DFT results

crystal & space group & system & observed & theory & remark & calculated band gap [eV] \\
\hline
cotunnite-type MnF2 & Pnma & - & MnF2 (phase not stated): band gap 9.9 eV (polymorph uncertain) & DFT (LDA) & not the ground state & 1.5 \\
Y3NiGa3Si2 & P-62m & - & - & hybrid DFT (HSE06) & - & 0.0 \\
AuGeTe4 & - & (100) thin film, about 10 Å thick (on the ordered crystal's own axes), with S for the outermost Te & - & optB88-vdW & - & 0.0 \\
Ir2Rh & Immm & - & - & hybrid DFT (HSE06) & - & 0.0 \\
Y3RhGa3Sn2(10-10) surface & P-62m & 12.4 Å film & - & DFT (r2SCAN) & - & 0.0 \\
AgAl & P4/mmm & (100) surface, 10.0 Å film & - & vdW-DF & - & 0.0 \\
SrLa4Pt4 & I4/m & (100) surface, 9.5 Å film & - & hybrid DFT (HSE06) & - & 0.0 \\
Ag8Ge(100) surface & I4/mmm & 17.2 Å film & - & BEEF-vdW & - & 0.0 \\
PdSn(10-10) surface & P63/mmc & 14.1 Å film & bulk PdSn (B31, Pnma): band gap 0 eV (a metal, no gap) & DFT (r2SCAN) & - & 0.0 \\
AgCuAl3 & I4mm & (110) surface, 7.9 Å film & - & hybrid DFT (HSE06) & - & 0.0 \\
TlNi3O6 & C2/m & (010) surface, 16.9 Å film & - & hybrid DFT (HSE06) & - & 1.3 \\
Mo2IrNiGe2(001) surface & P-4m2 & 6.3 Å film & - & r2SCAN+rVV10 & - & 0.0 \\
Rb5Cl4I(100) surface & C2/m & 13.6 Å film & - & hybrid DFT (HSE06) & - & 4.1 \\
CoTe2 & C2/m & (110) surface, 10.0 Å film & bulk CoTe2 (Pnnm): band gap 0 eV (a metal, no gap) & HSE12s & - & 0.0 \\
NbW4Mo & Cmm2 & - & - & hybrid DFT (HSE06) & - & 0.0 \\
Ag2PdCd & P4/mmm & - & - & DFT (r2SCAN) & - & 0.0 \\